Computed values

## Na2LiTaS4 in P-42m, No. 111, +2% uniaxial strain along [100], other dimensions held
EV93 results
calculated minimum direct band gap: 3.462 eV

## NaAlAsH in P63mc, at 3 GPa
PBE0 results
calculated minimum direct band gap: 4.258 eV

## InAl2PAs2 in I-4m2, No. 119, -1% uniaxial strain along [110]
HSE06 hybrid DFT results
calculated minimum direct band gap: 2.037 eV

## Ba2TlTaO6 in Fm-3m, No. 225, on the lattice of Ra2TlTaO6
HSE06 hybrid DFT results
calculated minimum direct band gap: 3.937 eV

## cesium hexachloroplumbate(IV) in P-3m1, No. 164
HISS+SOC results
calculated minimum direct band gap: 3.424 eV
Hill-averaged shear modulus G_H: 3.09 GPa
Hill Young's modulus E_H: 8.22 GPa
second-order elastic constant C11: 23.09 GPa
second-order elastic constant C12: 7.43 GPa
second-order elastic constant C13: 2.25 GPa

## Sn2PtS4Se2 in C2/m, No. 12, -1% biaxial strain in the (100) plane
HSE06+D3(BJ) results
calculated minimum direct band gap: 1.898 eV

## CdAlPSe in R3m, No. 160
GGA-PBEsol results
calculated minimum direct band gap: 1.402 eV

## At2Br in C2, No. 5
HSE06+D3(BJ) results
calculated minimum direct band gap: 1.526 eV

## KPbTlBr6 in P312, No. 149
HSE06 hybrid DFT results
calculated minimum direct band gap: 2.563 eV
Hill-averaged shear modulus G_H: 3.96 GPa
Hill Young's modulus E_H: 10.60 GPa
second-order elastic constant C11: 22.05 GPa
second-order elastic constant C12: 13.83 GPa
second-order elastic constant C13: 7.12 GPa

## GaAl3N4 in P-4m2, -3.6% biaxial strain in the (001) plane, other dimensions held
OFR2 results
calculated minimum direct band gap: 3.547 eV
observed: Al0.75Ga0.25N (alloy, wurtzite, P63mc): band gap = 5.25 eV (film, 300 K, deep-UV photoluminescence)

## strontium peroxide in Immm, No. 71, +2% uniaxial strain along [100]
HSE06 hybrid DFT results
calculated minimum direct band gap: 4.455 eV
strain energy: 1.570 meV atom⁻¹
stress along the uniaxial loading direction (positive for tension): 1.679 GPa

## GaAl3N2P2 in Pm, No. 6, +4.5% uniaxial strain along [001]
GW (G₀W₀@HSE06) results
calculated minimum direct band gap: 1.942 eV